DFT results

lanthanum nickel germanide La2Ni3Ge in P-6m2, #187, under biaxial strain of +0.5% in the (0001) plane | DFT-PBEsol | lowest ω_opt(Γ) (< 0 if imaginary) 76.70 1/cm
lithium silver bismuth bromide Li2AgBiBr6 in R3, #146 | DFT-PBEsol (remark: without LO-TO splitting) | highest-frequency Γ mode without LO–TO splitting 236 1/cm
In3AlAsSb3 in Amm2, #38 | hybrid DFT (HSE06) | calculated Eg^dir 0.358 eV | direction-averaged hole mass mh (harmonic mean) 0.075 m_0
barium palladium germanide BaPd2Ge in R-3m, #166 | DFT-PBEsol (remark: doubtful) | mean Fermi speed 5.532 10⁵ m/s
scandium niobium silicide ScNb2Si in P4/mmm, #123 | DFT-PBEsol (remark: doubtful) | mean Fermi speed 2.997 10⁵ m/s
potassium mercury tin selenide K2HgSnSe4 in I-42m, #121, +3% biaxial strain parallel to (001), zero out-of-plane strain | PET-MAD-S 1.6 (machine-learned potential) (remark: without LO-TO splitting) | highest-frequency Γ mode without LO–TO splitting 230 1/cm
rock-salt indium monotelluride, under biaxial strain of +2.4% in the (111) plane | DFT-PBEsol | volume 29.8 Å3/atom [measured: unstrained InTe (Fm-3m): volume = 29.22 Å³/atom (diffraction)]
AgCuHgSiTe4 in I-4, #82 | PET-OMat-S (machine-learned potential) | G_Hill 16.34 GPa | isotropic Young's modulus in the Voigt–Reuss–Hill (VRH) scheme 43.45 GPa | C11 56.95 GPa | C12 35.49 GPa | C13 36.11 GPa | C33 52.81 GPa